Simulation summary

Ga2PbTe4 [C2/m, monoclinic]
functional: HSE
atomic volume: 35.0 Å3/atom

NbRu2 [Fd-3m, cubic]
functional: r²SCAN
calculated density: 10.61 g/cc
average nearest-neighbor distance ⟨d_NN⟩: 2.683 Å
cell parameter a: 7.176 Å
average Ru-site bond length (6 nearest neighbors): 2.537 Å

Li2RbPSeS3 [Cm, monoclinic]
functional: GGA-PBEsol
CBM effective mass: 0.61 m0

Y4VP2Se [P2/m]
functional: MACE-MPA-0 (machine-learned potential)
K_0: 71 GPa

PbTi2O5 [Pmmn], on the lattice of CaTi2O5
functional: r²SCAN
theoretical smallest direct gap: 2.557 eV

ZrTiSe4 [P2/m, monoclinic], +1.5% biaxial strain in the (100) plane
functional: HSE06+D3(BJ)
remark: doubtful
theoretical energy gap: 0.22 eV

Ag3CuIn2 [Pm, monoclinic], +2.25% shear strain between [001] and [010]
functional: PET-OMat-S (machine-learned potential)
lowest zone-center optical phonon frequency (negative if imaginary): 43.84 cm⁻¹

Pb2O3 [R-3, rhombohedral]
functional: GGA-PBEsol
atomic volume: 16.7 Å3/atom
lab value: Pb2O3 (P21/c): volume = 15.28 Å³/atom (diffraction)

NaLi3Be2S4 [Cm, monoclinic]
functional: GGA-PBEsol
atomic volume: 15.4 Å3/atom

InGaAlP3 [Cmc21]
functional: GGA-PBEsol
remark: without LO-TO splitting
highest-frequency Γ mode without LO–TO splitting: 429 cm⁻¹

Cu2InBSe4 [I-4, tetragonal]
functional: WC
formation energy: -0.25 eV/atom

InGa4As5 [I-4, tetragonal]
functional: PET-OMAD-S (machine-learned potential)
G_H: 33.12 GPa
Hill-averaged Young's modulus: 84.08 GPa
C11: 97.77 GPa
C12: 37.75 GPa
C13: 46.35 GPa
C33: 90.66 GPa

RuCuAl [Cmcm]
functional: GGA-PBEsol
atomic volume: 13.0 Å3/atom

Ba2Cd3Ag [R-3m, rhombohedral]
functional: GGA-PBEsol
resistivity–mean free path product in the basal plane: 12.34 10⁻¹⁶ Ω m²
bulk resistivity × MFP, c direction: 15.09 10⁻¹⁶ Ω m²
Hill-averaged Poisson ratio: 0.344
v_L (polycrystal): 2.741 km/s
polycrystalline transverse sound velocity: 1.335 km/s
Θ_D (elastic): 147.4 K

La2Sc2Si2N [I4/mmm, tetragonal]
functional: GGA-PBEsol
formation energy: -1.14 eV/atom

LiCuAl2Se4 [I-4, tetragonal]
functional: LDA
atomic volume: 21.2 Å3/atom